DFT results

## inverse perovskite Sr3NSb
PET-OMat-S+D3(BJ) (machine-learned potential) results
mean lattice thermal conductivity at 300 K: 2.848 W/(m K)
mean lattice thermal conductivity at 300 K with a single isotope of each element: 2.857 W/(m K)

## trigonal Al6As5Sb (P3m1, no. 156), +3% (0001) biaxial strain
PET-OMat-S+D3(BJ) (machine-learned potential) results
mean lattice thermal conductivity at 300 K: 29.95 W/(m K)
lattice thermal conductivity across the c axis at 300 K: 36.37 W/(m K)
lattice thermal conductivity along the c axis at 300 K: 17.10 W/(m K)
mean lattice thermal conductivity at 300 K with a single isotope of each element: 30.10 W/(m K)

## AgAlO2 (P63/mmc), +2.25% uniaxial strain along [1-100]
PET-OMAD-S+D3(BJ) (machine-learned potential) results
mean lattice thermal conductivity at 300 K: 41.09 W/(m K)
lattice thermal conductivity across the c axis at 300 K: 43.79 W/(m K)
lattice thermal conductivity along the c axis at 300 K: 35.68 W/(m K)
mean lattice thermal conductivity at 300 K with a single isotope of each element: 41.60 W/(m K)

## α-Li2O, uniaxial strain ∥ [110]: +0.8%
PET-OMAD-S (machine-learned potential) results
mean lattice thermal conductivity at 300 K: 18.02 W/(m K)
mean lattice thermal conductivity at 300 K with a single isotope of each element: 18.51 W/(m K)

## rhombohedral CdCN2 (R-3m, no. 166)
DFT-r2SCAN results
mean lattice thermal conductivity at 300 K: 7.346 W/(m K)
lattice thermal conductivity along the c axis at 300 K: 9.223 W/(m K)
mean lattice thermal conductivity at 300 K with a single isotope of each element: 7.413 W/(m K)

## chalcopyrite LiInTe2
PET-OMAD-S (machine-learned potential) results
mean lattice thermal conductivity at 300 K: 3.290 W/(m K)
lattice thermal conductivity across the c axis at 300 K: 3.042 W/(m K)
lattice thermal conductivity along the c axis at 300 K: 3.786 W/(m K)
mean lattice thermal conductivity at 300 K with a single isotope of each element: 3.328 W/(m K)

## marcasite FeS2 (Pnnm, no. 58), +1.5% (001) biaxial strain
PET-OMat-S (machine-learned potential) results
mean lattice thermal conductivity at 300 K: 46.93 W/(m K)
mean lattice thermal conductivity at 300 K with a single isotope of each element: 50.45 W/(m K)
expt.: unstrained FeS2 (pyrite, Pa-3): thermal conductivity = 38.9 W/(m K) (single crystal, 295 K)

## HfPtSi (F-43m), at 5 GPa
PET-MAD-S 1.6+D3(BJ) (machine-learned potential) results
mean lattice thermal conductivity at 300 K: 38.88 W/(m K)
mean lattice thermal conductivity at 300 K with a single isotope of each element: 40.53 W/(m K)

## tetragonal ScBiV2O8 (I-4m2, no. 119)
PET-OMat-S (machine-learned potential) results
mean lattice thermal conductivity at 300 K: 1.462 W/(m K)
lattice thermal conductivity across the c axis at 300 K: 1.314 W/(m K)
lattice thermal conductivity along the c axis at 300 K: 1.757 W/(m K)
mean lattice thermal conductivity at 300 K with a single isotope of each element: 1.462 W/(m K)

## rhombohedral Ge3Sn (R3m, no. 160)
PET-OMAD-S (machine-learned potential) results
remark: metallic, and in good metals electrons carry most of the heat; the lattice part leaves out scattering by electrons, so may be too high
mean lattice thermal conductivity at 300 K: 17.20 W/(m K)
lattice thermal conductivity across the c axis at 300 K: 17.52 W/(m K)
lattice thermal conductivity along the c axis at 300 K: 16.55 W/(m K)
mean lattice thermal conductivity at 300 K with a single isotope of each element: 18.33 W/(m K)

## anatase TiO2
PET-OMAD-S (machine-learned potential) results
mean lattice thermal conductivity at 300 K: 8.259 W/(m K)
lattice thermal conductivity across the c axis at 300 K: 9.884 W/(m K)
lattice thermal conductivity along the c axis at 300 K: 5.008 W/(m K)
mean lattice thermal conductivity at 300 K with a single isotope of each element: 8.279 W/(m K)
expt.: TiO2 (I41/amd): thermal conductivity = 13.9 W/(m K) (film, 345 nm, in the basal plane, 295 K, beam-offset time-domain thermoreflectance), thermal conductivity = 4.3 W/(m K) (film, 345 nm, along c, 295 K, time-domain thermoreflectance); TiO2 (anatase, I41/amd): thermal conductivity = 5.7 W/(m K) (300 nm polycrystalline sputtered film, through-thickness, electrical conductivity below 3 S/m, pulsed light heating thermoreflectance)

## GaAl6BN8 (P-4m2), +2% biaxial strain in the (001) plane
PET-OMat-S (machine-learned potential) results
mean lattice thermal conductivity at 300 K: 42.53 W/(m K)
lattice thermal conductivity across the c axis at 300 K: 44.04 W/(m K)
lattice thermal conductivity along the c axis at 300 K: 39.51 W/(m K)
mean lattice thermal conductivity at 300 K with a single isotope of each element: 43.34 W/(m K)